Computed values

Q: What does SevenNet-0 (machine-learned potential) give for ZnBi2SnO6 (space group #146)?
A: The lowest optical phonon at the zone centre (negative if imaginary) is 80.33 cm⁻¹.

Q: What does PBEsol+SOC give for CaLaCeZn (space group #139)?
A: The density of states within about 0.2 eV of the Fermi level is 3.026 states/eV per atom, the largest spin moment on one atom is 0.711 μB and the largest orbital moment on one atom, in size is 0.667 μB.

Task: estimate the optB88-vdW result for PtSnSeS2 (space group C2/m) (-2.25% biaxial strain in the (010) plane).
Answer: volume 24.6 Å³ per atom

Task: estimate the SOGGA result for AgCd2Ga (space group #160).
Answer: formation energy -0.01 eV per atom

Task: estimate the DFT (PBEsol) result for Mo2Ga2C (space group #194).
Answer: elastic constant C33 374.7 GPa, elastic constant C44 85.22 GPa, Poisson's ratio (Hill average) 0.270, longitudinal speed of sound in a polycrystal 6.023 km/s, transverse speed of sound in a polycrystal 3.383 km/s and elastic Debye temperature 463.4 K

Task: estimate the PBEsol+DMFT result for MnNbPt2 (space group #123).
Answer: largest lasting moment of a d shell in the paramagnet 2.391 μB and largest instantaneous moment of a d shell 2.965 μB

Q: What does DFT (PBEsol) give for KPbIrH6 (space group #216)?
A: The lowest optical phonon at the zone centre (negative if imaginary) is 52.61 cm⁻¹, the mean electronic relative permittivity is 5.564, the long-wavelength refractive index (mean over directions) is 2.359 and the birefringence (extraordinary less ordinary index) is 0.000.

Q: What does r2SCAN+D3(BJ)-ATM give for Zr2In2N (space group #166)?
A: The formation energy is -1.00 eV per atom.

Q: What does N12 give for CsRb3C4N4 (space group Fmm2)?
A: The elastic Debye temperature is 146.8 K.

Task: estimate the hybrid DFT (HSE06) result for fluorite-type PtSn2 (space group #225).
Answer: volume 22.5 Å³ per atom
Experimentally, it has a volume of 22.19 Å³/atom (diffraction).

Q: What does hybrid DFT (HSE06) give for BaHOCl (space group #186)?
A: The calculated band gap is 6.23 eV.

Task: estimate the HISS result for A15 Mo3Sn (space group #223) (-3% biaxial strain in (001), no Poisson relaxation) (remark: without LO-TO splitting).
Answer: highest zone-center phonon frequency 299 cm⁻¹

Q: What does hybrid DFT (HSE06) give for ordered Sn0.3Si0.7 (space group #119) (-1.5% biaxial strain in (001), no Poisson relaxation)?
A: The density of states within about 0.2 eV of the Fermi level is 0.077 states/eV per atom, the energy relative to the unstrained cell is 6.244 meV/atom and the mean in-plane stress, positive in tension is -2.838 GPa.

Q: What does PET-OMat-S (machine-learned potential) give for ordered ScZr0.5Ti0.5Au4 (space group #139)?
A: The lowest optical phonon at the zone centre (negative if imaginary) is 45.47 cm⁻¹.

Q: What does DFT (LDA) give for Ge3S2BrCl (space group Cm) (remark: without LO-TO splitting)?
A: The highest zone-center phonon frequency is 270 cm⁻¹.

Q: What does RPA@r2SCAN give for NaNbS2 (space group P-6m2)?
A: The formation energy is -1.47 eV per atom.

Task: estimate the DFT (r2SCAN) result for Co6ZnGaSn4 (space group #191) (remark: doubtful).
Answer: lowest optical phonon at the zone centre (negative if imaginary) 71.95 cm⁻¹

Q: What does DFT (r2SCAN) give for K2Mg3GeP4 (space group #21) (remark: doubtful)?
A: The hole mass (harmonic mean over directions) is 0.788 m_e.

Task: estimate the DFT (LDA) result for Ti3MoRu2 (space group #123).
Answer: density of states within about 0.2 eV of the Fermi level 0.685 states/eV per atom

Task: estimate the MACE-MPA-0 (machine-learned potential) result for RbK2LaCl6 (space group R3).
Answer: volume 37.4 Å³ per atom

Q: What does PBEsol+D3(BJ) give for 2H-SiC (space group P63mc)?
A: The mean electronic relative permittivity is 7.128, the long-wavelength refractive index (mean over directions) is 2.670 and the birefringence (extraordinary less ordinary index) is 0.070.
Experimentally, it has an electronic permittivity of 6.84 (along c, long-wavelength limit of Cauchy fit to measured indices) and a refractive index of 2.6686 (2H, at 500 nm). Experimentally, SiC (α (4H or 6H)) has a size of the birefringence of 0.043 (single crystal, at 589 nm).

Task: estimate the DFT (PBEsol) result for Ga3NP2 (space group #44) (remark: without LO-TO splitting).
Answer: highest zone-center phonon frequency 577 cm⁻¹

Task: estimate the DFT (r2SCAN) result for MoCu3Al2 (space group #123).
Answer: density 7.249 g/cm³, mean distance to the nearest neighbour 2.546 Å, lattice constant a 2.785 Å, lattice constant c 10.06 Å and mean distance from the Cu site to its first shell of neighbours 2.706 Å

Q: What does PET-MAD-S 1.6 (machine-learned potential) give for Ir4PdAuZn6 (space group #139) (uniaxial strain ε = +1% along [001])?
A: The energy relative to the unstrained cell is 0.584 meV/atom and the uniaxial stress, positive in tension is 1.296 GPa.

Task: estimate the DFT (r2SCAN) result for MgPtNiAl (space group #216).
Answer: formation energy -0.72 eV per atom

Task: estimate the DFT (PBEsol) result for Cu2GeTe3 (space group #157).
Answer: bulk modulus 56 GPa

Task: estimate the HSEsol result for Sr2NbO4 (space group #139) (remark: without LO-TO splitting).
Answer: highest zone-center phonon frequency 640 cm⁻¹

Q: What does r2SCAN+SOC give for Cd3PCl3 (space group Pm)?
A: The hole mass (harmonic mean over directions) is 0.383 m_e.

Task: estimate the hybrid DFT (HSE06) result for La2GaSn2Ge (space group #187).
Answer: density of states within about 0.2 eV of the Fermi level 0.419 states/eV per atom

Task: estimate the DFT (PBEsol) result for ordered Ga0.5Al0.5As0.75Sb0.25 (space group #38) (remark: without LO-TO splitting).
Answer: highest zone-center phonon frequency 353 cm⁻¹

Task: estimate the hybrid DFT (HSE06) result for Ca2PF (space group #59) (ε_biax = +2% in the (001) plane).
Answer: calculated smallest direct gap 2.038 eV, energy relative to the unstrained cell 5.824 meV/atom and mean in-plane stress, positive in tension 2.104 GPa

Task: estimate the rev-vdW-DF2 result for NaH (space group Fm-3m).
Answer: formation energy -0.26 eV per atom
In the lab, NaH (Fm-3m) shows a formation enthalpy of -56.6 kJ/mol (NaCl type, 298 K).